DFT results

Compound & Symmetry & System & expt. & Functional & Remark & Result \\
\hline
monoclinic Pb$_5$HgO$_6$ & C2/m, no. 12 & - & - & optB88-vdW & doubtful: it includes the strain energy of another functional's geometry & energy of formation -1.06 eV/atom \\
tetragonal Ba$_2$IrO$_4$ & I4/mmm, no. 139 & -1% biaxial strain parallel to (001) & Ba2IrO4 (I4/mmm): band gap 0.11 eV (film, 295 K, optical absorption edge) & LDA & - & theoretical band gap 0.00 eV \\
tetragonal Co$_2$Ni$_2$GeSi & P4/mmm, no. 123 & in the unit cell of Ni$_2$Pd$_2$GeSi & - & GGA-PBEsol & - & mean distance to the nearest neighbour 2.369 Å; mean distance from the Co site to its 10 nearest neighbours 2.604 Å \\
Co3CuAl4 & P4/mmm & - & - & GGA-PBEsol & - & volume 11.6 Å³/atom \\
Sr2AuSn & Amm2 & - & - & HSEsol & - & transverse speed of sound in a polycrystal 1.680 km/s; elastic Debye temperature 175.4 K \\
pyrite PtN$_2$ & - & under uniaxial strain of +1% in the [001] direction & - & LAK & - & theoretical smallest direct gap 2.065 eV \\
ordered InTe0.25Se0.25S0.5 & P1, triclinic & - & - & PBEsol0 & - & theoretical smallest direct gap 2.001 eV \\
orthorhombic MgSn$_2$ZnTe$_4$ & Pmm2, no. 25 & - & - & r²SCAN & - & theoretical band gap 0.37 eV \\
Ni4CuIn5 & P3m1 & - & - & PET-OMat-S (machine-learned potential) & - & elastic constant C11 84.62 GPa; elastic constant C12 62.09 GPa; elastic constant C13 81.04 GPa; elastic constant C33 132.4 GPa; elastic constant C44 -320.0 GPa \\
tetragonal In$_5$AgCu & I4mm, no. 107 & - & - & r²SCAN & - & density of states within about 0.2 eV of the Fermi level 0.404 states/eV per atom \\
monoclinic CdBH$_5$ & C2/c, no. 15 & -1.5% biaxial strain parallel to (001) & - & HSE & - & lattice constant a 6.652 Å; lattice constant b 7.283 Å; lattice constant c 6.660 Å; density 2.971 g/cm³; mean distance to the nearest neighbour 1.401 Å; shortest distance from Cd to its first shell of neighbours 1.837 Å \\
rhombohedral Ti$_2$SiN & R$\bar{3}$m, no. 166 & - & - & r2SCAN-L & - & volume 12.6 Å³/atom \\
Ga2AlN2Sb & P63mc & - & - & r2SCAN+D3(BJ) & - & theoretical band gap 0.00 eV \\
orthorhombic LuVBiO & Pmma, no. 51 & - & - & SCAN+rVV10 & - & net moment 0.00 μB/atom \\
triclinic SrCaTi$_4$O$_{10}$ & P1, no. 1 & -1% biaxial strain parallel to (100) & - & GGA-PBEsol & - & volume 12.7 Å³/atom \\
hexagonal Mn$_4$AgC$_2$As & P$\bar{6}$m2, no. 187 & - & - & GGA-PBEsol & doubtful & density of states within about 0.2 eV of the Fermi level 0.550 states/eV per atom \\
NbCoSi & F-43m & - & - & SevenNet-l3i5 (machine-learned potential) & - & bulk modulus 181 GPa \\
CmO2 & Fm-3m & -1% biaxial strain in the (111) plane & - & r²SCAN & - & largest spin moment on one atom 5.950 μB; energy relative to the unstrained cell 1.761 meV/atom; mean in-plane stress, positive in tension -2.081 GPa \\
L10 CoPt & P4/mmm, no. 123 & - & net moment 1.2 μB/atom & PBEsol+SOC & - & net moment 1.06 μB/atom \\
tetragonal CaAg$_2$S$_2$ & I4$_1$/amd, no. 141 & - & - & r²SCAN & - & mean electron mass 0.24 m_e \\
tetragonal IrRhGa$_4$ & P4/mmm, no. 123 & - & - & PET-OMAD-S (machine-learned potential) & - & energy of formation -0.36 eV/atom \\
monoclinic ScCrW$_4$ & Cm, no. 8 & external pressure of 1.5 GPa & - & HSE12 & - & volume 15.7 Å³/atom \\
cubic MnFe$_{15}$ & Pm$\bar{3}$m, no. 221 & - & - & r²SCAN & - & theoretical band gap 0.00 eV \\
tetragonal PSeO & I4/mmm, no. 139 & - & - & PBEsol+D3(BJ) & - & energy of formation -0.28 eV/atom \\